DFT results

formula, space group, case, theory, remark, result, expt.
Al1 In1 N2, P3m1, "neutral vacant nitrogen site (next to 1 Al and 3 In), 36-atom cell, from the pure elements", GGA-PBE, -, defect formation energy 1.7 eV, -
As1 Ga2 P1 (11-20) surface, R3m, 5.8 Å film, GGA-PBE, doubtful: it includes the strain energy of another functional's geometry, surface energy σ 0.7 J m⁻², -
ε-gallium selenide, -, "free-standing 2D crystal, 1 layer", LDA, -, enthalpy of formation -0.5 eV atom⁻¹, -
WSiC2, P3m1, "neutral Cu interstitial, 36-atom cell, from the pure elements", MS2, doubtful: it includes the strain energy of another functional's geometry, defect formation energy 3.7 eV, -
η-TiNi3 (0001) surface, -, 10.3 Å film, GGA-PBEsol, -, surface energy σ 2.4 J m⁻², -
CdHgAsI, R3m, "neutral I vacancy, 28-atom cell", GGA-PBE, -, average outward displacement of the defect's nearest neighbors 0.393 Å; maximum host-atom displacement Δr_max 0.472 Å, -
tetragonal zircon BVO, I4_1/amd, -, GGA-PBE, -, computed VBM–CBM gap 2.6 eV, -
K2PtCl6-type Rb2WCl6, -, -, GGA-PBEsol, -, atomic volume 26 Å³ per atom, "volume 27.42 Å³/atom (293 K, diffraction)"
ReO3 (rhenium trioxide), P6_322, "substitutional tantalum on the rhenium site, under +1.5% of biaxial strain in the (0001) plane, 1 in 6", PBE+U, -, mean density of states in a window of roughly ±0.4 eV centred on EF 0.253 states/eV per atom, -
In1 N3 Sc1 Y1, P3m1, "neutral vacant yttrium site, 24-atom cell, from the pure elements", PET-OMat-S (machine-learned potential), -, defect formation energy 7.9 eV, -
Ba3 O7 Sn1 Zr1, I4mm, "neutral vacant oxygen site (next to 1 Sn and 1 Zr), 24-atom cell", GGA-PBE, -, average outward displacement of the defect's nearest neighbors -0.028 Å; maximum host-atom displacement Δr_max 0.184 Å, -
Li1 Na1 Sc2 Te4, P4/mmm, "neutral vacant lithium site, 32-atom cell", GGA-PBE, doubtful, mean density of states in a window of roughly ±0.4 eV centred on EF 0.312 states/eV per atom, -
Hf1 O4 Sn1, Cmmm, -, GGA-PBEsol, -, lattice parameter a 6.787 Å; b lattice parameter 6.836 Å; lattice constant c 3.200 Å, -
In3PAs2, Imm2, "(100) surface, 8.5 Å film", SCAN, doubtful: it includes the strain energy of another functional's geometry, surface energy σ 0.6 J m⁻², -
Bi1 Cl2 Cu1 S1, Cmcm, "neutral bismuth self-interstitial, 30-atom cell, from the pure elements", MACE-MPA-0+D3(BJ) (machine-learned potential), -, defect formation energy 2.1 eV, -
Nb1 S8 Ta3, -, "substitutional arsenic on the sulfur site (next to 1 Nb and 2 Ta) in a sheet, 1 in 24", r²SCAN, -, mean density of states in a window of roughly ±0.4 eV centred on EF 0.548 states/eV per atom, -
W2MoSi6, C2/m, -, r²SCAN, -, mean density of states in a window of roughly ±0.2 eV centred on EF 0.073 states/eV per atom, -
Al2S3, R-3c, "neutral S vacancy, 30-atom cell, Al-rich", optB86b-vdW, doubtful: it includes the strain energy of another functional's geometry, defect formation energy 1.9 eV, -
rhombohedral antimony (0001) surface, R-3m, 18.4 Å film, PET-OMat-S (machine-learned potential), -, surface energy σ 0.2 J m⁻², -
Hf2Ta3, C2/m, "(100) surface, 20.7 Å film", PET-OMAD-S (machine-learned potential), -, surface energy σ 1.9 J m⁻², -
chalcopyrite AgGaS2, I-42d, -, PET-OMat-S+D3(BJ) (machine-learned potential), -, enthalpy of formation -0.6 eV atom⁻¹, "formation enthalpy -302.8 kJ/mol (298 K, EMF)"
thortveitite-type cadmium pyroarsenate (110) surface, C2/m, 16.4 Å film, PBEsol+D3(BJ), -, E_vac − E_CBM 5.3 eV, -
rock-salt LaSe, Fm-3m, "(001) surface, 18.3 Å film", GGA-PBEsol, doubtful: it includes the strain energy of another functional's geometry, surface energy σ 0.6 J m⁻², -
Hg3 S1 Se3 Te2 Zn3, P31m, "substitutional boron on the zinc site, 1 in 9", r²SCAN+SOC, doubtful: it includes the strain energy of another functional's geometry, ΔE_sub 3.4 eV, -